DFT results

[PET-MAD-S 1.6 (machine-learned potential)] anatase-type SnO2 (space group I41/amd): volume = 13.7 Å³ per atom; vs experimental value: SnO2 (P42/mnm): volume 11.91 Å³/atom (diffraction)
[r²SCAN] BaSrTaSnO6 (space group P4/mmm, #123), 2 + 2 superlattice: volume = 14.2 Å³ per atom
[SevenNet-0 (machine-learned potential)] Co2Pt3PdNi2 (space group Pmm2, #25): GH = 65.72 GPa, Hill Young's modulus EH = 178.8 GPa, frequency of the highest optical mode at Γ in the computed cell = 216.7 cm-1
[CHGNet 0.3.0+D3(BJ) (machine-learned potential)] ordered In0.5Ga0.5S0.5Se0.5, sheet, two layers, turned 180°, Se over Ga: bilayer E_bind per unit area = 0.400 J m⁻²
[PBE+D3(BJ)] ZrSnSe2S2 (space group Pm, #6), 1 + 1 superlattice: volume = 24.1 Å³ per atom
[optB86b-vdW] W3Re (space group P42/mmc): density of states within about 0.4 eV of the Fermi energy = 0.701 states/eV per atom
[PET-OMat-S (machine-learned potential)] MnCoPt3Ni3 (space group Pmm2, #25), 1 + 1 superlattice: GH = 90.26 GPa, Hill Young's modulus EH = 230.7 GPa, frequency of the highest optical mode at Γ in the computed cell = 238.5 cm-1
[optB88-vdW] A-type Y2O3 (space group P-3m1): volume = 13.7 Å³ per atom; vs experimental value: Y2O3 (Ia-3): volume 14.81 Å³/atom (diffraction)
[PBE+D3(BJ)] ordered W0.5Mo0.5Se2 (space group P-6m2, #187): volume = 19.8 Å³ per atom
[r2SCAN+D3(BJ)] ZrCl4 (space group P2/c, #13): enthalpy of formation = -2.14 eV/atom; vs experimental value: formation enthalpy -2.032 eV/atom (single crystal, 298 K)
[GGA-PBE] ordered Mo0.5W0.5GeSi (space group P4mm, #99), 2 + 2 superlattice: ρ_calc = 9.174 g/cc, mean nearest-neighbour (NN) spacing = 2.642 Å, a-axis lattice constant = 3.283 Å, cell length c = 16.16 Å, average distance between Mo and its 10 nearest neighbours = 2.678 Å, average distance between W and its 10 nearest neighbours = 2.683 Å
[PBE+D3(BJ)] MoSTe (space group P63mc, #186): volume = 20.3 Å³ per atom
[PBE+D3(BJ)] SnSe2, sheet, two layers, turned 180°, Se over Se: ionization potential = 5.93 eV
[r2SCAN+D3(BJ)] Sb2Se2Te, sheet, two layers, parallel, Se over Se: electron affinity = 4.58 eV
[r²SCAN] LaYRh2As2 (space group Imm2, #44), 1 + 1 superlattice: average distance between Y and its 12 nearest neighbours = 3.165 Å
[PET-OMAD-S (machine-learned potential)] PdPtGeSi (space group Pmn21, #31), 2 + 2 superlattice: enthalpy of formation = -0.60 eV/atom
[PET-OMat-S (machine-learned potential)] Co2Pt2CuNi (space group Pmm2, #25), 1 + 1 superlattice: bulk modulus = 189 GPa
[GGA-PBE] La4SbBi3 (space group Pm-3m): a-axis lattice constant = 6.628 Å, ρ_calc = 7.440 g/cc, mean nearest-neighbour (NN) spacing = 3.314 Å, average distance between La and its 6 nearest neighbours = 3.314 Å
[GGA-PBE] Ta2Nb2AsP3 (space group Cm), 1 + 1 superlattice: density of states within about 0.4 eV of the Fermi energy = 0.237 states/eV per atom
[r²SCAN] HfTiN2 (space group C2/m): a-axis lattice constant = 10.28 Å, unit-cell parameter b = 3.107 Å, cell length c = 5.411 Å, ρ_calc = 9.922 g/cc, mean nearest-neighbour (NN) spacing = 2.152 Å, β angle of the conventional unit cell = 99.97 degrees
[GGA-PBEsol] TiGeO4 (space group I-4m2, #119), 1 + 1 superlattice: volume = 11.1 Å³ per atom
[LDA] Zr3CN (space group R3m, #160): density of states within about 0.4 eV of the Fermi energy = 0.550 states/eV per atom
[GGA-PBEsol] rhodochrosite (MnCO3) (space group R-3c, #167) (remark: not the ground state): enthalpy of formation = -1.44 eV/atom; vs experimental value: formation enthalpy -894.1 kJ/mol (hexagonal)
[LDA] AgAlTe2 (space group I-42d, #122): enthalpy of formation = -0.30 eV/atom